TiRh2 intermetallic [Cmmm], ε_biax = +0.5% in the (001) plane
functional: r2SCAN+SOC
DOS within ~0.2 eV of EF: 0.658 states/eV per atom
strain-induced change in total energy: 0.763 meV per atom
avg. in-plane stress (+ = tension): 1.639 GPa

BaAs2InS4 [I222], in the unit cell of BaAu2InS4
functional: r2SCAN+SOC
DOS within ~0.2 eV of EF: 0.249 states/eV per atom

CdFeCs2C6N6 [Fm-3m]
functional: M11
calculated direct gap Eg,dir: 10.22 eV

indium gallium aluminum nitride (InGa3AlN5) [Imm2]
functional: r2SCAN meta-GGA
reciprocal of the direction-averaged inverse hole effective mass: 0.445 m₀

MnRuCoAl intermetallic [F-43m]
functional: HSE06 hybrid DFT
remark: doubtful; without LO-TO splitting
maximum zone-center phonon frequency (no LO-TO splitting): 287 cm⁻¹

Sc2PdCuAl4 intermetallic [Amm2]
functional: DFT (PBEsol)
DOS within ~0.2 eV of EF: 0.314 states/eV per atom
arithmetic mean of the Voigt and Reuss shear moduli: 66.36 GPa
E_Hill: 165.6 GPa
ν_VRH: 0.247
longitudinal acoustic velocity (polycrystalline average): 6.541 km s⁻¹
shear sound speed (polycrystalline): 3.789 km s⁻¹

Al2In2P3Sb [Pmm2]
functional: DFT (PBEsol)
electron effective mass m*: 0.11 m₀

CdZn3As4O14 [P1]
functional: DFT (PBEsol)
E_form: -1.33 eV per atom

aluminum telluride (AlTe) [Fm-3m], under uniaxial strain of -1.5% in the [001] direction
functional: vdW-DF-C09
remark: without LO-TO splitting
maximum zone-center phonon frequency (no LO-TO splitting): 185 cm⁻¹

CaPt3ZnAl intermetallic [P2/m]
functional: PET-OMat-S (machine-learned potential)
bulk modulus B0: 123 GPa

ordered Hg0.75Zn0.25Te [Amm2]
functional: HSE06 hybrid DFT
volume: 33.5 Å3/atom

CuSiO3 [Pmma], under uniaxial strain of -3% in the [010] direction
functional: rVV10
remark: not the ground state
calculated band gap Eg: 0.43 eV
measured: unstrained CuSiO3 (dehydrated dioptase, R-3): band gap 3.52 eV (powder, 300 K, UV-VIS reflectance)

MgSiO3 ilmenite, [11-20], [0001] shear strain component = +6.75%
functional: DD-RSH-CAM
calculated band gap Eg: 10.30 eV
measured: unstrained MgSiO3 (enstatite, Pbca): band gap 8.8 eV (300 K, normal-incidence specular reflectance)

In5GaAs2Bi4 [C2], in the unit cell of In5GaAs2Sb4
functional: r2SCAN meta-GGA
DOS within ~0.4 eV of EF: 0.053 states/eV per atom

PdPtNi2 [P4/mmm]
functional: r2SCAN meta-GGA
net magnetization: 0.64 Bohr magnetons per atom

Mg3RhCu2 intermetallic [P-3m1]
functional: DFT-LDA
DOS within ~0.2 eV of EF: 0.391 states/eV per atom